C10H26IKN2O6 (P-1): theory against experiment

### Volume
| source | value | notes |
|---|---|---|
| r2SCAN+rVV10 | 8.98 Å³/atom | calculated |
| measured | 9.58 Å³/atom | 293 K, diffraction |